With HSE06 hybrid DFT, we obtain for Ag₃Hg₄ (I4/mmm, No. 139) a D(E) averaged from about 0.2 eV below to about 0.2 eV above EF of 0.246 states/eV per atom. With DFT (PBEsol), we obtain for TaP (I4₁md, No. 109) (biaxial ε∥ = -0.8%, (001) plane) (remark: without LO-TO splitting) a top zone-centre optical mode of 412 1/cm. When unstrained TaP (I41md) is measured, the highest zone-centre phonon is 411 cm⁻¹ (single crystal, Raman at room temperature). With HSE06 hybrid DFT, we obtain for Mg₂PdIr (Fm3̄m, No. 225) a theoretical VBM–CBM gap of 0.00 eV. With PET-OMat-S (machine-learned potential), we obtain for MgZn4SSe4 (R3m) a bulk modulus B of 55 GPa. Calculations on TlLi₂PO₄ (I4̄2m, No. 121) with GAM yield a frequency of the lowest Γ-point optical mode (negative values denote imaginary frequencies) of 58.35 1/cm, a direction-averaged optical dielectric constant of 3.406, an orientationally averaged refractive index in the long-wavelength limit of 1.845 and an optical birefringence (extraordinary minus ordinary) of -0.021. With DFT (PBEsol), we obtain for AlPdTi (P6̄2m, No. 189) a D(E) averaged from about 0.2 eV below to about 0.2 eV above EF of 0.747 states/eV per atom, a shear modulus (VRH average) of 49.35 GPa, an aggregate Young's modulus Y (VRH) of 132.7 GPa, a stiffness matrix element C11 of 247.5 GPa, a stiffness matrix element C12 of 113.4 GPa and a stiffness matrix element C13 of 130.3 GPa. With MACE-MPA-0 (machine-learned potential), we obtain for Ni₅As (Cmmm, No. 65) a volume per atom of 11.3 A^3/atom. With r2SCAN meta-GGA, we obtain for GaCuCaBa (R3m, No. 160) an a-axis lattice constant of 4.386 angstrom, a lattice constant c of 23.61 angstrom, a mass density of 3.935 g/cc and an average nearest-neighbor distance ⟨dNN⟩ of 2.877 angstrom. Calculations on Al₂In₂PSb₃ (R3m, No. 160) (biaxial ε∥ = -1%, (0001) plane) with r2SCAN meta-GGA (remark: without LO-TO splitting) yield a top zone-centre optical mode of 413 1/cm. Calculations on wolframite-type TaGaO₄ (+2.4% (001) biaxial strain, out-of-plane dimension fixed) with G0W0+BSE yield a n_BSE(589 nm) of 2.203. Calculations on ordered In₀.₄Al₀.₆As (I4̄m2, No. 119) (at 1 GPa) with MACE-MPA-0+D3(BJ) (machine-learned potential) yield a volume per atom of 24.6 A^3/atom. Calculations on AlNiGe (P4/nmm, No. 129) with DFT (PBEsol) yield an E_f of -0.39 eV atom⁻¹.